optB88-vdW gives a neutral missing Ga atom (next to 3 Se and 1 Te) in Ga3Cu3Se2Te4 in No. 9 (24 atoms per supercell) a calculated widest gap near the Fermi level of 0.441 eV and a calculated gap between filled and empty levels of 0.000 eV.
BEEF-vdW predicts that Ge substituting for Si (site 5 of 5) in 15R-SiC in R3m (1 in 35) (remark: doubtful: it includes the strain energy of another functional's geometry) has a substitution energy of 1.42 eV.
HSE06 gives a neutral B interstitial defect in Pd4SrSi2 in No. 136 (28-atom cell, μi = μi(pure element)) (remark: doubtful: it includes the strain energy of another functional's geometry) a formation energy of 1.10 eV.
PBEsol predicts that Mn3Ge(311) surface in No. 221 (thickness t = 5.4 Å) (remark: doubtful) has a calculated band gap of 0.00 eV. In experiments on bulk Mn3Ge (phase not stated), the band gap is 0 eV (a metal, no gap).
HSE06 gives Li substituting for Ga in D019 Fe3Ga in P63/mmc (1 in 6) a density of states within about 0.4 eV of the Fermi level of 0.365 states/eV per atom, a spin polarisation near the Fermi level of -44.94 %, a net spin moment of the cell of 49.83 μB and a largest spin moment on one atom of 2.962 μB.
HSE06 gives Au2Ba8P(100) surface in No. 12 (thickness t = 13.2 Å) (remark: doubtful: it includes the strain energy of another functional's geometry) a surface energy of 0.18 J/m².
HSE06 gives Ca2PdPtAu2Al4 in Amm2 a volume of 19.8 Å³ per atom.
HSE06 gives Fr2SiCl6 in No. 225 a calculated widest gap near the Fermi level of 4.883 eV and a calculated gap between filled and empty levels of 4.883 eV.
r2SCAN predicts that ZnAgAuPt(110) surface in No. 99 (thickness t = 4.1 Å) has a mean distance to the nearest neighbour of 2.651 Å, a distance between the film's outermost nuclei of 2.529 Å and a shortest distance between two atoms of 2.553 Å.
r2SCAN predicts that a neutral Ga-on-Rh antisite in Ir2RhGa6 in P-3m1 (36-atom cell) has a mean outward shift of the defect site's first shell of neighbours of 0.062 Å and a largest shift of a host atom of 0.068 Å.
BEEF-vdW gives Al25Sc2Ti9 in No. 5 (well-separated dopants) a density of states within about 0.4 eV of the Fermi level of 0.580 states/eV per atom.
r²SCAN+rVV10 predicts that a neutral missing Ga atom in Al2Ga2InN5 in No. 44 (30 atoms per supercell) (remark: doubtful) has a calculated widest gap near the Fermi level of 0.977 eV.
SOGGA gives NiLi2Co6Zr6 in No. 71 (remark: doubtful: it includes the strain energy of another functional's geometry) a formation energy of -0.20 eV per atom.
PBEsol predicts that CN in No. 58 has a calculated widest gap near the Fermi level of 3.769 eV and a calculated gap between filled and empty levels of 3.769 eV.
HSE06 gives an Y dopant on a Sr site in Pd4SrSi in No. 51 (1 in every 4 substituted) a density of states within about 0.4 eV of the Fermi level of 0.250 states/eV per atom.
r2SCAN predicts that InHg2Se(010) surface in No. 12 (thickness t = 10.2 Å) (remark: doubtful: it includes the strain energy of another functional's geometry) has a surface energy of 0.31 J/m².
r2SCAN predicts that Ru4ZrHf3 in No. 47 has a density of states within about 0.4 eV of the Fermi level of 0.249 states/eV per atom.
OFR2 predicts that Bi substituting for Si (next to 5 Ir and 4 Ta) in TaIrSi in P21/m (1 in 12) has a density of states within about 0.4 eV of the Fermi level of 0.392 states/eV per atom.
HISS predicts that Sn4FeMn(100) surface in No. 97 (thickness t = 6.5 Å) has a magnetic moment of 0.91 μB per atom.
r2SCAN predicts that Ge substituting for O in rutile TiO2 in P42/mnm (1 in 32) has a lattice constant a of 4.667 Å, a lattice constant c of 2.965 Å, a mean distance from the doped site to its 3 nearest neighbours of 1.884 Å and a change in volume per atom of 3.459 %.
GAM predicts that Sc2MgN(11-20) surface in No. 194 (thickness t = 4.8 Å) (remark: doubtful: it includes the strain energy of another functional's geometry) has a surface energy of 1.55 J/m².
r2SCAN gives K2MnReF12 in R-3m a volume of 14.3 Å³ per atom.
OFR2 predicts that MnSrAsO6 in No. 149 has a density of states within about 0.4 eV of the Fermi level of 0.296 states/eV per atom, a spin polarisation near the Fermi level of 97.61 % and a largest spin moment on one atom of 2.138 μB.
r2SCAN predicts that Mo3Ni2O8 in No. 186 (remark: doubtful: a label or description may not fit the structure that was computed) has a density of states within about 0.4 eV of the Fermi level of 0.262 states/eV per atom, a spin polarisation near the Fermi level of -63.56 % and a largest spin moment on one atom of 1.647 μB. Experiment gives it an ordered moment of 1.1 μB (hexagonal, polar honeycomb M2Mo3O8 type, single crystal, for Ni, 2 K, single-crystal neutron diffraction).
HSE12s gives ZnSrLiF6(11-20) surface in No. 149 (thickness t = 5.1 Å) (remark: doubtful: it includes the strain energy of another functional's geometry) a surface energy of 0.33 J/m².
PBEsol gives SnAuHf4N2(11-20) surface in No. 187 (thickness t = 8.1 Å) a density of states within about 0.2 eV of the Fermi level of 0.493 states/eV per atom.
PBEsol gives a neutral missing Mo atom (site 2 of 5) in Mo11W in No. 71 (supercell of 24 atoms, under tungsten-rich conditions) a formation energy of 3.30 eV.
HSE06@PBE gives SnSi3O8 in No. 5 a calculated widest gap near the Fermi level of 5.479 eV and a calculated gap between filled and empty levels of 5.479 eV.
PBEsol predicts that Si substituting for Sb (7-fold site) in BaSbH in P1 (1 in 12) (remark: doubtful) has a net spin moment of the cell of 0.493 μB and a largest spin moment on one atom of 0.134 μB.
MS-B86bl gives an As dopant on a Si site in Sc2SiS in No. 63 (1 in every 8 substituted) a density of states within about 0.4 eV of the Fermi level of 0.471 states/eV per atom.
PBEsol+DMFT gives RhMnHf2(110) surface in No. 123 (thickness t = 8.9 Å) a largest lasting moment of a d shell in the paramagnet of 1.997 μB, a largest instantaneous moment of a d shell of 2.619 μB and a mass enhancement of the quasiparticles of 2.554.
MACE-MPA-0 (machine-learned potential) gives a neutral P vacancy (site 1 of 2) in In2PSb in P1 (36-atom cell, from the pure elements) a formation energy of 1.27 eV.